Computed values

With r²SCAN, we obtain for a Lu2Se3(010) slab in Immm (film thickness 5.5 Å) a conduction band minimum below the vacuum level of 3.68 eV.
Calculations on a CdZn2Se3(11-20) slab in P3m1 (film thickness 8.1 Å) with HSE06@PBE yield a conduction band minimum below the vacuum level of 3.59 eV.
With HSE06, we obtain for a sheet of PtS2 in P-3m1 (3 layers) a conduction band minimum below the vacuum level of 4.76 eV.
Calculations on a ZnSnO3(001) slab in C2/m (film thickness 11.6 Å) with PBE yield a conduction band minimum below the vacuum level of 6.00 eV.
Calculations on a free-standing 2D crystal of 3R-MoTe2 (4 ML) with LDA (remark: doubtful) yield a conduction band minimum below the vacuum level of 4.23 eV. Measurements on MoTe2 (P63/mmc) find an electron affinity of 4.14 eV (film, 5.6 nm, UPS valence edge combined with the Tauc gap).
Calculations on the (110) surface of TiSnSe4 in Imma (7.8 Å film) with PBEsol yield a conduction band minimum below the vacuum level of 5.46 eV.
With HSE03, we obtain for a film, in (110) orientation, of Mg2Pb (approx. thickness 10 Å, Sn instead of the outermost Pb) a conduction band minimum below the vacuum level of 3.45 eV.
With HSE06@PBE, we obtain for a free-standing 2D crystal of As4S2OSe3 (remark: doubtful) a conduction band minimum below the vacuum level of 4.01 eV.
With PBEsol, we obtain for the (100) surface of SrHfO3 in Pnma (11.6 Å film) a conduction band minimum below the vacuum level of 2.15 eV.
Calculations on a free-standing 2D crystal of InBiSb4Se6Te3 with PBEsol (remark: doubtful) yield a conduction band minimum below the vacuum level of 4.73 eV.
Calculations on a PbSnSSe(11-20) slab in R3m (film thickness 10.7 Å) with PBE yield a conduction band minimum below the vacuum level of 3.80 eV.
With HSE06, we obtain for an YSc2AlN4(010) slab in Cm (film thickness 7.9 Å) a conduction band minimum below the vacuum level of 2.44 eV.
Calculations on a sheet of GaS in R-3m (1 layer) with PBE+D3(BJ) yield a conduction band minimum below the vacuum level of 3.72 eV.
Calculations on the (11-20) surface of CdHgSeTe in P3m1 (4.5 Å film) with PBEsol yield a conduction band minimum below the vacuum level of 3.75 eV.
Calculations on a free-standing 2D crystal of alpha-Bi2Se3 (2 ML) with rSCAN yield a conduction band minimum below the vacuum level of 5.09 eV.
With PBE, we obtain for a θ-Al2O3(100) slab in C2/m (film thickness 5.8 Å) a conduction band minimum below the vacuum level of 2.78 eV. As measured, Al2O3 (amorphous) has an electron affinity of 3 eV.